Calculated properties

* MgSiO2(CO3) (Pc, #7): r²SCAN+rVV10 net moment 0.00 μB per atom
* Zn3InGaN4 (P1): r²SCAN energy of formation -0.15 eV per atom
* Cu2CoSbO5 (Cm, #8): r²SCAN+U+rVV10 volume 11.7 Å³ per atom
* copper iron oxide (CuFe5O8) (F-43m, #216): r²SCAN+U+rVV10 largest atomic moment 3.93 μB, magnetisation 1.17 T, lead of parallel spins over the best other order -125.5 meV per magnetic atom [lab value: Cu0.5Fe2.5O4 (alloy, Fd-3m): saturation moment per atom 0.7 μB (saturation magnetization at 10 K)]
* ScVO(PO4) (C2/c, #15): r²SCAN+U shear modulus 86 GPa, Young's modulus 218 GPa
* Lu2Fe3Ru (P63/mmc), (10-11) surface: r²SCAN surface energy 1.94 J/m²
* MnFe2O4 (R-3m): the RPA on the spins' coupling (on r²SCAN+U's orbitals) lead of parallel spins by the RPA -315 meV per magnetic atom
* alpha-MoO3 (Pnma): HSE06+D3 bulk modulus in HSE06 51 GPa, shear modulus in HSE06 45 GPa, Young's modulus in HSE06 103 GPa
* copper molybdenum oxide (Cu3Mo2O10) (P2_1/c, #14): r²SCAN+U density 4.35 g/cm³, energy above competing phases 116 meV/atom
* strontium yttrium bismuth selenide (SrY2BiSe6) (P1, #1): r²SCAN net moment 0.00 μB per atom
* zinc manganese oxide (ZnMn4O5) (I-4, #82): HSE energy of formation -1.83 eV per atom
* platinum gallium telluride (Pt2Ga2Te5) (P3m1, #156): r²SCAN+rVV10 density 8.20 g/cm³, energy above competing phases 42 meV/atom, cohesive energy 3.84 eV/atom, states at Fermi level 0.24 per eV per atom
* Bi3SbTe6 (C2/m, #12): r²SCAN+rVV10 theoretical least direct gap 0.58 eV
* Ti2CrSn4 intermetallic (P4/mmm, #123): r²SCAN density 6.80 g/cm³, energy above competing phases 156 meV/atom, cohesive energy 3.76 eV/atom, states at Fermi level 0.53 per eV per atom
* calcium scandium bismuth nitride (Ca6ScBi3N2) (I4/mmm, #139), spin-unpolarized: r²SCAN+rVV10 volume 24.6 Å³ per atom
* Ge3WN4 (P-1, #2): r²SCAN volume 14.4 Å³ per atom
* TaNb4Fe4As4 (I4/m): r²SCAN net moment 0.00 μB per atom
* Zn7Al2Sn2GeTe8 (001) surface (P-4m2, #115): r²SCAN+rVV10 surface energy 0.56 J/m²
* Zn6TcO8 (Fm-3m): HSE theoretical band gap 2.45 eV
* Li8GeO3N2 (C2, #5): r²SCAN net moment 0.00 μB per atom
* Na4Mg4Pb3 intermetallic (C2/m, #12): r²SCAN bulk modulus 25 GPa
* Li2Hg2O2(O2) (P-1, #2): GW (G₀W₀@r²SCAN) theoretical band gap 2.29 eV
* cobalt tin oxide (Co2SnO5) (P2_1/c, #14), spin-unpolarized: r²SCAN+U+rVV10 volume 9.7 Å³ per atom
* MnAu6Zn (P21/m): r²SCAN volume 16.8 Å³ per atom